First-principles data

Fr5HF4 (#87) / mBEEF / average volume per atom 31.3 Å³ per atom
NbCo2 (#71) / DFT (PBEsol) / average volume per atom 12.5 Å³ per atom [experimental value: NbCo2 (Fd-3m): volume = 12.95 Å³/atom (diffraction)]
Rb2AcYTe2S2 (P2/m) / r2SCAN meta-GGA / average volume per atom 36.1 Å³ per atom
NaMgSb (#129) / r2SCAN+rVV10 / average volume per atom 27.0 Å³ per atom [experimental value: volume = 27.57 Å³/atom (diffraction)]
Ca2AuAs (R3m) / r2SCAN meta-GGA / average volume per atom 28.2 Å³ per atom
HfS2 (R-3m) / DFT-LDA / average volume per atom 21.5 Å³ per atom
InAl4P3As2 (#160), P = 3 GPa / DFT (PBEsol) / average volume per atom 21.5 Å³ per atom
LaCoNiB2 (#119) / DFT (PBEsol) / average volume per atom 12.8 Å³ per atom
Mg4Si3GeN8 (#1), uniaxial [010] strain of -1.2% / r2SCAN meta-GGA / average volume per atom 10.8 Å³ per atom
V2Al (Cmcm), at 9 GPa / BLYP / average volume per atom 13.8 Å³ per atom
In2Sb (C2/m) / r2SCAN meta-GGA / average volume per atom 27.7 Å³ per atom
SbSBr (#156) / PET-OMat-S+D3(BJ) (machine-learned potential) / average volume per atom 28.0 Å³ per atom [experimental value: SbSBr (Pnma): volume = 26.75 Å³/atom (diffraction)]